Simulation summary

GFN1-xTB (tight binding) run on nantokite (CuCl), +2% uniaxial deformation along [001] finished: E_strain = 0.544 meV/atom, stress along the uniaxial loading direction (positive for tension) = 0.426 GPa
DFT (LDA) run on SiGa [I-4m2] finished: ΔEf = 0.22 eV atom⁻¹
DFT (LDA) run on rock-salt InAs [Fm-3m], -0.8% biaxial strain in the (111) plane (remark: without LO-TO splitting) finished: maximum zone-center phonon frequency (no LO-TO splitting) = 132 cm⁻¹ [experimental value: unstrained InAs (F-43m): highest zone-centre phonon = 216.3 cm⁻¹ (Raman line scan)]
RPBE run on TiVMnRu [P4mm] finished: mean density of states in a window of roughly ±0.2 eV centred on EF = 0.299 states/eV per atom, mean Fermi velocity ⟨vF⟩ = 4.118 10⁵ m/s
DFT-PBEsol run on Pt₂SSe₃, 2D form (remark: doubtful) finished: conduction band minimum below the vacuum level = 4.26 eV
DFT-PBE run on IrNiSi2 [Pmm2], +2% biaxial strain in the (001) plane finished: mean density of states in a window of roughly ±0.2 eV centred on EF = 0.300 states/eV per atom, mean Fermi velocity ⟨vF⟩ = 5.263 10⁵ m/s
MACE-MPA-0+D3(BJ) (machine-learned potential) run on HfSSe [P2/m], (100) plane strained biaxially by +3%, remaining dimensions unchanged finished: minimum optical phonon frequency ω_min at the Γ point (imaginary modes negative) = 51.65 cm⁻¹
DFT (LDA) run on CoZnO₂ [P3m1], (0001) biaxial strain, ε = -1% (remark: not the ground state) finished: cell volume per atom = 10.9 Å³ per atom
MACE-MPA-0 (machine-learned potential) run on Cu₂OSe [P6̄m2] finished: cell volume per atom = 13.1 Å³ per atom
PBE+D3(BJ) run on MoSTe [P63mc] finished: ΔEf = -0.61 eV atom⁻¹
DFT-PBEsol run on RhCuAl₄ [P4/mmm], under an applied pressure of 6 GPa finished: cell volume per atom = 15.6 Å³ per atom
MACE-MPA-0 (machine-learned potential) run on CdSc₂O₄ [Fd3̄m], with the lattice vectors of CdGa₂O₄ finished: minimum optical phonon frequency ω_min at the Γ point (imaginary modes negative) = 92.69 cm⁻¹
HSE06@PBE run on K₂CdF₂Cl₂ [P4/mmm] finished: calculated lowest direct band-gap energy E_dir = 5.521 eV
DFT (LDA) run on Cd₆Se₅Te [Cm], (100) biaxial strain, ε = +0.8% finished: longest Te–neighbour distance in the first coordination sphere = 2.774 Å, (100) out-of-plane strain = -0.910 %
DFT-PBEsol run on Ta₃VO₁₀ [Pm], under an applied pressure of 2 GPa finished: longest O–neighbour distance in the first coordination sphere = 2.170 Å, volumetric change = -1.305 %
DFT-PBEsol run on inverse Heusler Mn₂CoAl [F4̄3m], (001) biaxial strain, ε = +1.6% (remark: doubtful) finished: largest atomic spin magnetic moment = 2.486 Bohr magnetons, E_strain = 4.997 meV/atom, half-trace of the in-plane stress tensor (compression negative) = 4.499 GPa
PET-OMat-S (machine-learned potential) run on InGaAlSb₃ [P3m1] finished: cell volume per atom = 32.3 Å³ per atom
DFT-PBEsol run on α-Ta5Si3 [I4/mcm], +0.5% biaxial strain in the (110) plane finished: mean density of states in a window of roughly ±0.4 eV centred on EF = 0.368 states/eV per atom, E_strain = 0.971 meV/atom, half-trace of the in-plane stress tensor (compression negative) = 2.138 GPa
GW (G₀W₀@PBE) run on LaYAl₂O₆ [R32] finished: calculated lowest direct band-gap energy E_dir = 6.941 eV
PET-OMat-S (machine-learned potential) run on Y₂Zn₁₇ [R3̄m], +1.2% uniaxial deformation along [0001] finished: cell volume per atom = 16.2 Å³ per atom [experimental value: unstrained Y2Zn17 (R-3m): volume = 16.07 Å³/atom (diffraction)]
DFT-PBE run on Ba₆SnPbO₂ [Fm3̄m] (remark: doubtful) finished: cell volume per atom = 34.0 Å³ per atom
EAM (force field) run on L11 NiCu finished: cell volume per atom = 11.3 Å³ per atom
PET-OMat-S (machine-learned potential) run on KRuMnAs₂ [I4̄m2] finished: incompressibility = 40 GPa
SCAN run on GeSi₂N₄ [Cc], +1% uniaxial deformation along [010] finished: calculated band gap Eg = 3.52 eV
PBE+D3(BJ) run on HfZrTa2S8 [P2/m] finished: shortest S–X distance (X in the first shell) = 2.465 Å, longest S–neighbour distance in the first coordination sphere = 2.550 Å
DFT-PBE run on hexagonal Fe₃Sn finished: mean density of states in a window of roughly ±0.2 eV centred on EF = 0.629 states/eV per atom, spin polarization near the Fermi level = -3.70 %, largest atomic spin magnetic moment = 2.344 Bohr magnetons [experimental value: ordered moment = 2.27 μB (D0_19, for Fe, 77 K)]
CHGNet 0.3.0 (machine-learned potential) run on SnSi₆C₇ [R3m], under +6.75% shear between [0001] and [11̄00] finished: E_strain = 9.322 meV/atom, shear stress σs = 3.865 GPa
DFT (LDA) run on HfZrSe4 [P4/nbm] (remark: doubtful: the gap is so narrow that the bands may be inverted) finished: mh* (harmonic average over directions) = 0.157 m₀
revTPSS run on MgSc₂C₂ [P6̄m2], (0001) biaxial strain, ε = +0.5% finished: cell volume per atom = 15.9 Å³ per atom
DFT-PBEsol run on Na₂ZnGeO₄ [P3̄m1] finished: ΔEf = -1.04 eV atom⁻¹
PBE0@PBE run on LuGaPAs [Pmm2], +0.8% biaxial strain in the (010) plane finished: calculated band gap Eg = 1.60 eV
LAK run on Ba₂TiVO₆ [P4/mmm], +3% uniaxial deformation along [001] finished: magnetization M = 0.10 Bohr magnetons per atom